DFT results

According to r2SCAN meta-GGA, orthorhombic Cd3BeO4 (Pmn21) has a static dielectric constant of 10.4.
According to r2SCAN+rVV10, monoclinic K7Fe5S10 (C2/c) has a high-frequency edge of the phonon DOS of 395 1/cm, a highest LO phonon frequency at Γ of 394 1/cm, a phonon band center of 181 1/cm, a Debye temperature ΘD based on the mean phonon frequency ⟨ω⟩ of 347 K, a largest phonon band gap of 36 1/cm and a phonon zero-point energy EZP of 33.6 meV/atom.
According to HSE06 hybrid DFT, hexagonal gadolinium scandate (GdScO3) (P63/mmc) has an electronic contribution to the dielectric constant of 3.82, a n of 1.95, a double refraction of 0.009, an electronic zero-frequency reflectivity R(0) of 0.104 and an electronic polarizability αe of 8.03 Å³ per formula unit. When GdScO3 (Pnma) is measured, the refractive index is 2.17 (film, ellipsometry at 400 nm).
At the r2SCAN meta-GGA level, tetragonal barium tungstate (BaWO4) (I41/amd) shows a root mean square atomic displacement (Ba, ∥ c, 298 K) of 0.086 Å, an rms displacement of Ba perpendicular to c at 298 K of 0.129 Å, a root mean square atomic displacement (W, ∥ c, 298 K) of 0.084 Å, an rms displacement of W perpendicular to c at 298 K of 0.126 Å, a root mean square atomic displacement (O, ∥ c, 298 K) of 0.124 Å and an rms displacement of O perpendicular to c at 298 K of 0.164 Å.